Computed values

formula; space group; system; theory; result; experimental value
Pt8Zn; I4/mmm; -; DFT-r2SCAN; cell volume per atom 15.1 Å3/atom; -
BaB2O4; Pbcn; -; r2SCAN+rVV10; cell volume per atom 13.8 Å3/atom; BaB2O4 (R3c): volume 13.75 Å³/atom (98 K, diffraction)
Sm3Co2Ge3; No. 63; -; DFT-r2SCAN; bulk modulus 89 GPa; -
Ni5AlP; No. 123; (112) facet, non-spin-polarized; DFT-r2SCAN; work function φ 4.97 eV; -